| Formula | Space group | Case | Functional | Remark | Computed bandgap energy [eV] | experiment |
|---|---|---|---|---|---|---|
| orthorhombic Rb2AuAs | Cmcm | on the lattice of Cs2AuAs | GW (G₀W₀@HSE06) | - | 1.72 | - |
| CaZnMo2O8 | I-4 | - | DFT-HSE06 | - | 3.85 | - |
| orthorhombic GeAsSe | Pnna | - | RS-DDH | - | 2.15 | - |
| trigonal Ta3MoZn2C2 | P3m1 | - | DFT-PBEsol | - | 0.00 | - |
| half-Heusler HfRhSb | F-43m | - | DFT (LDA) | - | 1.20 | - |
| tetragonal TaPd | P4/nmm | +0.8% uniaxial strain along [100] | HISS | - | 0.00 | - |
| tetragonal Sc2RuIn | P4/mmm | - | PBEsol+DMFT | - | 0.00 | - |
| rhombohedral Rb4SSe | R-3m | on the lattice of Cs4SSe | DFT (LDA) | - | 1.37 | - |
| Si3Ge3N8 | Cc | - | DD-PBE0 | - | 5.64 | - |
| triclinic CdLuAlSe3Te | P1 | - | DFT-HSE06 | - | 2.38 | - |
| LiAlTe2O8 | C2/m | - | DFT-HSE06 | - | 3.28 | - |
| rhombohedral Mg2SnSiO6 | R3 | - | DFT-HSE06 | - | 5.40 | - |
| orthorhombic Sn2SbAs5 | Fmm2 | - | DFT-PBEsol | - | 0.00 | - |
| zinc-blende CdS | - | +2% uniaxial strain along [110] | LDA+SOC | - | 0.76 | unstrained CdS (cubic, F-43m): band gap = 2.41 eV |
| tetragonal VF5 | P4/n | at 1.5 GPa | DFT-r2SCAN | - | 3.73 | - |
| tetragonal TaTiRu4Rh2 | P4/mmm | - | HSE12s | - | 0.00 | - |
| trigonal Be2PbS3 | P-3m1 | - | DFT-HSE06 | - | 0.00 | - |
| hexagonal TiGaB | P-6m2 | - | rVV10 | - | 0.00 | - |
| tetragonal TiTa2Al2 | P4/mbm | - | HSEsol+SOC | - | 0.00 | - |
| GaAl2N3 | P3m1 | at 4.5 GPa | r²SCAN0 | - | 5.38 | GaAl2N3 (alloy, P63mc): band gap = 4.87 eV (film, optical transmittance and reflectance) |
| monoclinic Ge6S5Te | C2/m | - | DFT-r2SCAN | doubtful: the gap is so narrow that the bands may be crossed or inverted | 0.07 | - |
| monoclinic Fe4Pt4AlGa | P2/m | - | DFT-r2SCAN | - | 0.00 | - |
| rhombohedral BAl3Sb4 | R3m | at 1 GPa | DFT-HSE06 | doubtful | 0.23 | - |
| tetragonal FeCu2In4 | I4/mmm | - | optB86b-vdW | not the ground state | 0.00 | - |